DFT results

According to DFT-PBEsol, KZnErH₆ (space group P3m1, #156) (remark: not the ground state) has a formation energy of -0.21 eV per atom. According to AM05, PbSnO₃ (space group P4mm, #99) (remark: doubtful: it includes the strain energy of another functional's geometry) has a formation energy of -1.35 eV per atom. At the LAK level, Mn₂NiAuSb₂ (space group R3m, #160) (pressure: 8 GPa) shows a density of states within about 0.2 eV of the Fermi level of 0.154 states/eV per atom, a spin polarisation near the Fermi level of 98.21 % and a largest spin moment on one atom of 4.142 μB. According to PBE+D3(BJ), InGa3S4 (space group P3m1) has a volume of 22.6 Å³ per atom. According to PET-OMAD-S (machine-learned potential), GeSi3C3Sn (space group P3m1) has a shear modulus (Hill average) of 66.62 GPa, a Young's modulus (Hill average) of 172.2 GPa, an elastic constant C11 of 223.5 GPa, an elastic constant C12 of 84.49 GPa, an elastic constant C13 of 85.24 GPa and an elastic constant C33 of 299.6 GPa. At the DFT (LDA) level, h-BN (biaxial ε∥ = -2%, (0001) plane) shows a volume of 8.3 Å³ per atom. As measured, unstrained BN (P63/mmc) has a volume of 9.04 Å³/atom (diffraction). According to PBEsol+D3(BJ), Al2AsSb (space group R3m) (+2.4% shear strain between [0001] and [1-100]) has an energy relative to the unstrained cell of 1.321 meV/atom and a shear stress of 0.688 GPa. According to PET-OMat-S (machine-learned potential), CeScSi-type GdTiGe (biaxial ε∥ = -1%, (001) plane) has an energy relative to the unstrained cell of 1.864 meV/atom and a mean in-plane stress, positive in tension of -1.398 GPa. At the HSEsol level, Pb2FeNbO6 (space group P4/mmm) shows a largest spin moment on one atom of 4.250 μB. As measured, PbFe0.5Nb0.5O3 (alloy, rhombohedral perovskite, R3) has an ordered moment of 2.55 μB (polycrystal, for Fe, 4.2 K, neutron diffraction). According to PET-MAD-S 1.6+D3(BJ) (machine-learned potential), GeSi₄C₅ (space group P3m1, #156) (biaxial ε∥ = +1%, (0001) plane) has an energy relative to the unstrained cell of 3.630 meV/atom and a mean in-plane stress, positive in tension of 5.389 GPa. At the SevenNet-0 (machine-learned potential) level, SrCu₂N₂ (space group P2/m, #10) (biaxial ε∥ = -1.5%, (010) plane) shows an energy relative to the unstrained cell of 3.476 meV/atom and a mean in-plane stress, positive in tension of -2.655 GPa. According to PBE+D3(BJ), HfPtS₄ (space group P2/m, #10) has a formation energy of -0.99 eV per atom. According to LDA (VWN), Li₂TaSbO₆ (space group P4/m, #83) (remark: doubtful) has a hole mass (harmonic mean over directions) of 1.683 m_e. According to PBE+D3(BJ), ReSTe (space group P-6m2) has an elastic constant C33 of 68.93 GPa and an elastic constant C44 of 26.06 GPa. At the DFT-PBE level, Cd₃SSe₂ (space group P3̄m1, #164) (remark: doubtful) shows a density of states within about 0.2 eV of the Fermi level of 0.127 states/eV per atom. At the DFT-r2SCAN level, NbW2Mo3C6 (space group P3m1) shows a density of states within about 0.4 eV of the Fermi level of 0.268 states/eV per atom.